lithium hexafluorogermanate [P321] by r²SCAN → volume 10 A^3/atom; vs expt.: volume = 10.48 Å³/atom (diffraction)